Simulation summary

Lu$_{3}$SiC(011) [Cmcm] / RPBE / DFT-RPBE adsorption energy E$_{ads}$ of H -1.04 eV
HgCd3S4 [P-43m], interstitial H / the study of a defect in HSE06 (with r2SCAN+rVV10's lattice and size correction) / HSE06 defect formation energy of interstitial hydrogen in the +1 charge state (Fermi level at the VBM, H$_{2}$ gas reservoir) 0.00 eV
Y$_{2}$W$_{3}$Ge$_{4}$ [Pnma] / r2SCAN / volumetric mass density 10.67 g cm⁻³ / energy above the convex hull of competing phases 87 meV/atom / E$_{coh}$ 5.67 eV/atom / DOS at E$_{F}$ 0.31 per eV per atom
TmCoGe [Pnma] / r2SCAN / compression modulus 103 GPa
langasite-type La$_{3}$Zn$_{3}$Ge$_{2}$SbO$_{14}$ / r2SCAN / mean atomic volume 13.7 Å³ per atom [experiment: La3Zn3Ge2SbO14 (C2): volume 13.53 Å³/atom (diffraction)]
PbZr3N [Cmcm], (130) slab / the study of adsorption in BEEF-vdW (on RPBE's structures) / BEEF-vdW ensemble uncertainty in the H adsorption energy 0.09 eV
Pd2PtBi [Pmma] / r2SCAN / calculated energy band gap 0.00 eV
wurtzite gallium(III) arsenide / the study of doping limits (r2SCAN, against HSE06's band edges) / n-type pinning energy below the CBM -0.25 eV / Fermi-level limit for hole doping, measured upward from the top of the valence band -0.99 eV